Computed values

- CaFI [#129]: PBEsol volume 23.8 A^3/atom
- Cd₄ZnSeTe₄ [#119]: Stillinger-Weber (force field) volume 31.5 A^3/atom
- YPd2CuGa2 [P-3m1]: optB88-vdW volume 17.3 A^3/atom
- ZrTiAs [I4/mmm]: PBEsol volume 17.2 A^3/atom
- wurtzite gallium(III) antimonide: r2SCAN volume 28.8 A^3/atom
- CuAl [#38]: PBEsol volume 14.5 A^3/atom [expt.: CuAl (C2/m): volume = 14.03 Å³/atom (diffraction)]
- tetragonal strontium dicarbide [#139], biaxial ε∥ = +2.4%, (110) plane: HSE06 volume 19.9 A^3/atom [expt.: unstrained SrC2 (I4/mmm): volume = 19.09 Å³/atom (diffraction)]
- AgTlTe2 [C2/m]: HSE06 volume 28.0 A^3/atom [expt.: AgTlTe2 (I-4m2): volume = 29.23 Å³/atom (diffraction)]
- Sc₂Se₂Te [#71], at 2 GPa: MACE-MPA-0+D3(BJ) (machine-learned potential) volume 24.3 A^3/atom
- LaCoNiP₂ [#119], biaxial ε∥ = +1%, (001) plane: PET-OMat-S (machine-learned potential) volume 16.0 A^3/atom
- Pd₂AgZn [#225], at 16 GPa: PET-OMAD-S (machine-learned potential) volume 13.5 A^3/atom
- CrTaAs₂ [#164]: SevenNet-0 (machine-learned potential) (remark: doubtful: it relaxed to a cell whose proportions differ from the given one's by over 8%) volume 17.2 A^3/atom